DFT results

1. RbLi2Sb in R-3m: LDA lowest optical phonon at the zone centre (negative if imaginary) 54.01 cm⁻¹
2. tetragonal Br<sub>4</sub>Si in I-42m, no. 121, under 4 GPa pressure: r²SCAN+D3(BJ) lowest optical phonon at the zone centre (negative if imaginary) 76.04 cm⁻¹
3. monoclinic Br<sub>4</sub>CsInTl<sub>2</sub> in P2/m, no. 10: r²SCAN (remark: without LO-TO splitting) highest zone-center phonon 100 cm⁻¹
4. NbVFe in Imma, +2.4% biaxial strain in the (010) plane, other dimensions held: MS0 density of states within about 0.2 eV of the Fermi level 0.927 states/eV per atom, spin polarisation near the Fermi level 5.30 %, largest spin moment on one atom 1.184 μB
5. tetragonal AgF<sub>4</sub>Sr in I4/mcm, no. 140: SevenNet-l3i5 (machine-learned potential) formation energy -2.59 eV per atom
6. In3Ga2N4As in R3m: LDA density of states within about 0.2 eV of the Fermi level 0.044 states/eV per atom
7. orthorhombic FPdSe<sub>2</sub> in C222<sub>1</sub>, no. 20, uniaxial strain ∥ [100]: +1%: HSE volume 19.1 Å³ per atom
8. tetragonal GaN<sub>8</sub>Sc<sub>7</sub> in P4/mmm, no. 123: GGA-PBEsol bulk modulus 212 GPa
9. tetragonal Ag<sub>2</sub>GeMgSe<sub>4</sub> in I-4, no. 82: GGA-PBEsol volume 25.2 Å³ per atom
10. tetragonal AlCrMn in P4/nmm, no. 129: PET-OMat-S (machine-learned potential) shear modulus (Hill average) 110.6 GPa, Young's modulus (Hill average) 273.5 GPa, elastic constant C11 307.7 GPa, elastic constant C12 102.9 GPa, elastic constant C13 118.6 GPa, elastic constant C33 261.5 GPa
11. orthorhombic Cl<sub>4</sub>Na<sub>2</sub>Zn in Cmmm, no. 65: r²SCAN+D3(BJ) (remark: without LO-TO splitting) highest zone-center phonon 248 cm⁻¹
12. rhombohedral Ge<sub>5</sub>Hf<sub>2</sub>Si<sub>3</sub> in R3m, no. 160: HSE (remark: doubtful: it includes the strain energy of another functional's geometry) formation energy 0.27 eV per atom
13. rhombohedral INaO<sub>6</sub>Sr<sub>2</sub> in R-3, no. 148: PBEsol+D3(BJ) calculated smallest direct gap 3.140 eV
14. tetragonal HfMoSn in I4mm, no. 107: LDA formation energy -0.22 eV per atom
15. ZrTiO4 in C2, -3% biaxial strain in the (001) plane: DD-PBE0 calculated smallest direct gap 4.510 eV; vs lab value: unstrained ZrTiO4 (alloy, Pbcn): band gap 3.65 eV (diffuse reflectance at room temperature)
16. rhombohedral CaGaIrSi in R3m, no. 160, in the CaIrGaAl lattice: LDA calculated band gap 0.00 eV
17. trigonal C<sub>2</sub>In<sub>2</sub>MoZr<sub>3</sub> in P3m1, no. 156: r²SCAN+SOC volume 17.3 Å³ per atom
18. cubic CrIn<sub>4</sub> in Im-3m, no. 229: HSE density of states within about 0.2 eV of the Fermi level 0.099 states/eV per atom
19. monoclinic AlAs<sub>3</sub>GaIn<sub>2</sub>P in Cm, no. 8, biaxially strained by -1% in the (001) plane: HSE calculated band gap 1.31 eV
20. orthorhombic MoRh<sub>2</sub> in Immm, no. 71: GGA-PBEsol transverse speed of sound in a polycrystal 3.411 km/s, elastic Debye temperature 470.3 K
21. Br6 Li1 Rb2 Rh1 in P-3m1: PBEsol+DMFT largest lasting moment of a d shell in the paramagnet 0.000 μB, largest instantaneous moment of a d shell 1.119 μB
22. monoclinic AlAs<sub>2</sub>Ga<sub>2</sub>InN<sub>2</sub> in Pm, no. 6: vdW-DF-cx volume 17.6 Å³ per atom
23. Cs2KOBr in P4/mmm: GGA-PBEsol electron effective mass 0.34 electron masses
24. Ca2FeO3 in Immm, on the lattice of Sr2FeO3: r²SCAN-L magnetic moment 0.52 μB per atom